tetragonal ordered ZnS0.5Te0.5 in P-4m2, +3.6% biaxial strain in the (001) plane
functional: LDA
computed band gap: 0.9 eV
lab value: unstrained ZnS0.5Te0.5 (alloy): band gap = 2.36 eV

zinc blende beryllium sulfide
functional: HSE06@PBE
computed band gap: 4.1 eV
lab value: band gap = 5.5 eV

tetragonal Al3P2Sb in I-4m2
functional: PBE
volume: 24 Å³/atom

B1 lithium chloride, -3% biaxial strain in the (110) plane
functional: PBEsol
energy relative to the unstrained cell: 7.927 meV/atom
mean in-plane stress, positive in tension: -2.556 GPa

HfIr3 in Pm-3m, -1.2% biaxial strain in the (001) plane
functional: PET-OMAD-S (machine-learned potential)
lowest optical phonon at the zone centre (negative if imaginary): 132.7 cm⁻¹

tetragonal Ti2RuAl5 in P4/mmm
functional: PBEsol
density of states within about 0.2 eV of the Fermi level: 0.848 states/eV per atom
shear modulus (Hill average): 64.66 GPa
Young's modulus (Hill average): 166.1 GPa
elastic constant C11: 180.7 GPa
elastic constant C12: 111.3 GPa
elastic constant C13: 98.29 GPa

fluorite-type strontium chloride in Fm-3m, +1% biaxial strain in the (001) plane
functional: PET-OMat-S (machine-learned potential)
lowest optical phonon at the zone centre (negative if imaginary): 121.7 cm⁻¹
mean lattice thermal conductivity at 300 K: 1.597 W/(m K)
lattice thermal conductivity across the c axis at 300 K: 1.583 W/(m K)
lattice thermal conductivity along the c axis at 300 K: 1.624 W/(m K)
mean lattice thermal conductivity at 300 K with a single isotope of each element: 1.603 W/(m K)
lab value: unstrained SrCl2 (Fm-3m): thermal conductivity = 2.3 W/(m K) (300 K), thermal conductivity = 2.2074 W/(m K) (ceramic, 299.01 K, hot pressed with 3 vol% TiO2, corrected for TiO2 and radiation, radial heat flow), thermal conductivity = 2.11 W/(m K) (ceramic, 300 K, hot-pressed, impure, corrected for 3 vol% TiO2 opacifier)

B2 HfRu
functional: PBEsol
remark: doubtful
electron-phonon coupling constant λ: 0.115

trigonal InVNAs in P3m1
functional: r²SCAN
remark: doubtful
computed band gap: 0.0 eV

tetragonal ordered Ge0.75Si0.25 in P-4m2, +1.5% biaxial strain in the (001) plane
functional: PBEsol
elastic Debye temperature: 393.2 K

3R-calcium digermanide in R-3m
functional: PET-OMAD-S (machine-learned potential)
bulk modulus: 52 GPa

rhombohedral CdPtF6 in R-3
functional: PET-OMAD-S (machine-learned potential)
remark: without LO-TO splitting
top optical phonon: 594 cm-1

tetragonal B3N2P in I-4m2, +2% biaxial strain in the (100) plane
functional: GLLB-SC
computed smallest direct gap: 2.101 eV

trigonal CaZn2Sb2 in P-3m1, at 3 GPa
functional: PET-MAD-S 1.6 (machine-learned potential)
volume: 24 Å³/atom
lab value: CaZn2Sb2 (P-3m1) at ambient pressure: volume = 25.50 Å³/atom (diffraction)

zinc blende Si0.5Ge0.5, -2.4% biaxial strain in the (001) plane
functional: PET-OMat-S (machine-learned potential)
lowest optical phonon at the zone centre (negative if imaginary): 410.8 cm⁻¹
mean lattice thermal conductivity at 300 K: 118.5 W/(m K)
lattice thermal conductivity across the c axis at 300 K: 114.8 W/(m K)
lattice thermal conductivity along the c axis at 300 K: 125.8 W/(m K)
mean lattice thermal conductivity at 300 K with a single isotope of each element: 161.5 W/(m K)

rhombohedral ordered Mg0.5Cd0.5S in R3m
functional: PET-OMAD-S (machine-learned potential)
remark: without LO-TO splitting
top optical phonon: 331 cm-1

galena (PbS) in Fm-3m, at 1 GPa
functional: PBEsol
bulk modulus: 65 GPa
lab value: PbS (galena, Fm-3m) at ambient pressure: bulk modulus = 59.3 GPa

wurtzite zinc sulphide in P63mc, -3% uniaxial strain along [0001], other dimensions held
functional: HSE06@PBE
computed band gap: 3.6 eV
lab value: unstrained ZnS (2H, P63mc): band gap = 3.91 eV (2 K, gap at Gamma)

cubic rhenium in Im-3m
functional: LDA
remark: doubtful: it includes the strain energy of another functional's geometry
energy relative to the hcp structure: 339.0 meV/atom

cubic cadmium fluoride, -2% uniaxial strain along [001]
functional: PBEsol
density: 6.485 g/cm³
mean distance to the nearest neighbour: 2.322 Å
shortest distance from F to its first shell of neighbours: 2.322 Å
longest distance from F to its first shell of neighbours: 2.322 Å
mean transverse strain: 0.573 %
lab value: unstrained CdF2 (Fm-3m): density = 6.33 g/cm³ (298 K)

rock salt lanthanum phosphide in Fm-3m
functional: PBE
shear modulus (Hill average): 45.20 GPa
Young's modulus (Hill average): 112.1 GPa
elastic constant C11: 161.9 GPa
elastic constant C12: 26.97 GPa
elastic constant C44: 34.39 GPa
Poisson's ratio (Hill average): 0.240

trigonal AlB2N2P in P3m1
functional: PBE
volume: 10 Å³/atom

D022 niobium trialuminide in I4/mmm
functional: PBEsol
volume: 16 Å³/atom

InTe in Fm-3m, at 3 GPa
functional: r²SCAN
density of states within about 0.2 eV of the Fermi level: 0.449 states/eV per atom
mean Fermi velocity: 10.05 10⁵ m/s